Computed values

When HgZnS2 [P3m1] is calculated with Stillinger-Weber (force field), the lowest zone-centre optic mode frequency (negative when imaginary) is 74.46 1/cm. When NbMo [Cmme] is calculated with vdW-DF, the DOS near E_F (about ±0.2 eV) is 0.692 states/eV per atom, the mean magnitude of the group velocity on the Fermi surface is 6.124 10⁵ m/s, the shear modulus (VRH average) is 73.37 GPa, the E_Hill is 196.3 GPa, the ν_VRH is 0.338 and the longitudinal wave velocity of the polycrystalline aggregate is 5.763 km/s. When α-Sn [Fd-3m] (+4.5% biaxial strain in the (001) plane) is calculated with PBEsol, the bulk elastic modulus is 35 GPa. In experiments on unstrained Sn (diamond cubic (alpha), Fd-3m), the bulk modulus is 43 GPa. We ran PET-MAD-S 1.6 (machine-learned potential) on TiSiC2 [P-4m2] and found that its E_form is -0.21 eV/atom. We ran PBEsol on zinc blende BeTe (-2% uniaxial strain along [111]) and found that its V/N is 21.8 A^3/atom. When Be [P63/mmc] is calculated with PBEsol (remark: doubtful), the DOS near E_F (about ±0.4 eV) is 0.064 states/eV per atom. When HfZrNb2N4 [P-6m2] is calculated with PET-MAD-S 1.6 (machine-learned potential), the E_form is -1.65 eV/atom. We ran PBE on MgTiB4 [Pmmm] and found that its DOS near E_F (about ±0.4 eV) is 0.264 states/eV per atom. We ran PBEsol on Na3VSe4 [I-43m] and found that its V/N is 23.9 A^3/atom. We ran PBEsol on Cs2AgSbCl6 double perovskite (+3.6% biaxial strain in the (111) plane) and found that its V/N is 30.4 A^3/atom. In experiments on unstrained Cs2AgSbCl6 (Fm-3m), the volume is 30.32 Å³/atom (213 K, diffraction). When hexagonal close-packed Y (+0.5% biaxial strain in the (0001) plane) is calculated with r2SCAN, the DOS near E_F (about ±0.2 eV) is 1.853 states/eV per atom, the mean magnitude of the group velocity on the Fermi surface is 2.832 10⁵ m/s, the polarization-averaged intraband plasma energy is 3.892 eV, the Drude ħω_p (ab-plane component) is 3.181 eV, the intraband plasma energy for polarisation parallel to the c axis is 5.019 eV and the direction-averaged resistivity scaling figure of merit (ρ_0λ) is 10.95 10⁻¹⁶ Ω m². When cubic perovskite CsHgF3 [Pm-3m] is calculated with LDA+SOC, the m_e* is 0.31 m0.